Benchmark for C4H10NO5Re (Pca21)

### Volume
| source | value | notes |
|---|---|---|
| r2SCAN+D3(BJ) | 9.163 Å³/atom | calculated |
| MACE-MPA-0+D3(BJ) (machine-learned potential) | 9.84 Å³/atom | calculated |
| rVV10 | 9.264 Å³/atom | calculated |
| HSE06+D3 | 9.455 Å³/atom | calculated |
| experiment | 9.40 Å³/atom | 100 K, diffraction |